revTPSS gives Cd6HgTe7 in R3m a hole effective mass mh* harmonically averaged over directions of 0.134 m₀.
GGA-PBE gives ScCuCr2S4 in P4/mmm (at 5 GPa) a largest on-site spin moment of 0.774 μ_B.
GGA-PBEsol predicts that CuPt-ordered InAs0.5Sb0.5 (-1.5% biaxial strain in the (10-10) plane) has a strain energy of 3.894 meV per atom and a mean biaxial stress (tension positive) of -1.341 GPa.
PET-OMAD-S (machine-learned potential) predicts that TaC in P3m1 has a volume per atom of 14 Å^3/atom. In experiments on TaC (Fm-3m), the volume is 11.04 Å³/atom (diffraction).
GGA-PBEsol predicts that PbBiSbTe4 in I-4m2 (at 4 GPa) has a volume per atom of 32 Å^3/atom.
GGA-PBE gives ordered Si0.5Ge2.5N4 in Pm (+2% biaxial strain in the (001) plane) an effective mass of electrons of 0.25 m₀.
GGA-PBEsol predicts that Ta2CN in Pmmm (Pmmm order) (remark: doubtful: it includes the strain energy of another functional's geometry) has an E_f of -0.9 eV atom⁻¹.
r²SCAN gives GeSc2Se2Te2 in I-4m2 (-2% biaxial strain in the (001) plane) an effective mass of electrons of 0.46 m₀.
GGA-PBE gives zinc blende tungsten mononitride a volume per atom of 13 Å^3/atom. When WN (P-6m2) is measured, the volume is 10.23 Å³/atom (diffraction).
r2SCAN0 gives anatase titanium dioxide a calculated energy gap of 4.7 eV. Experimentally, it has a band gap of 3.2 eV (anatase, bulk).
r²SCAN gives W3GeSi5 in Fmm2 (-1% uniaxial strain along [001]) a lattice constant a of 4.582 Å, a b-axis length of 13.74 Å, a lattice constant c of 7.784 Å, a calculated density of 10.36 g/cm^3, a ⟨dNN⟩ of 2.572 Å and a shortest Si–neighbor distance in the first coordination shell of 2.559 Å.
GGA-PBEsol gives CdCo4O5 in Cm (remark: doubtful) an average DOS within approximately ±0.2 eV of the Fermi level of 0.870 states/eV per atom and a spin polarization near the Fermi level of -35.94 %.
GGA-PBE predicts that HfNbC2 in Fd-3m has a volume per atom of 12 Å^3/atom.
GGA-PBE predicts that GaSn in Imm2 (+1% biaxial strain in the (001) plane) has a volume per atom of 24 Å^3/atom.
PET-OMat-S+D3(BJ) (machine-learned potential) gives tantala (Ta2O5) in Cmmm (+4.5% uniaxial strain along [001]) a volume per atom of 15 Å^3/atom. Experimentally, unstrained Ta2O5 (Pmmm) has a volume of 12.73 Å³/atom (diffraction).
MACE-MPA-0 (machine-learned potential) predicts that bcc silver has an E − E_fcc of 24.09 meV per atom.
HSE06 predicts that a sheet of Sb2S3 (-2% biaxial strain in its plane) has a calculated Eg^dir of 1.996 eV.
B3LYP predicts that ordered Ga0.5Al0.5NO4 in C2 has a calculated energy gap of 6.5 eV.
GGA-PBEsol predicts that a 2D sheet of germanium selenide (GeSe) has an electron affinity χ of 3.4 eV.
MACE-MPA-0+D3(BJ) (machine-learned potential) predicts that alpha-gallium nitride (-3% biaxial strain in the (11-20) plane) has a volume per atom of 11 Å^3/atom. In experiments on unstrained GaN (P63mc), the volume is 11.52 Å³/atom (diffraction).
GGA-PBEsol predicts that NbBGe2 in R3m (at 20 GPa) has a volumetric change of -11.45 %.
GGA-PBEsol predicts that Ge5Si7 in P3m1 has an E_f of 0.0 eV atom⁻¹.
PET-OMat-S (machine-learned potential) predicts that La2NiAlO6 in R-3 has a C11 of 198.8 GPa, a C12 of 147.8 GPa, a C13 of 90.87 GPa, a C33 of 278.8 GPa and a C44 of 0.55 GPa.
GGA-PBEsol gives CsPbCl2Br in P4/mmm (-1% uniaxial strain along [100]) an effective mass of electrons of 0.20 m₀.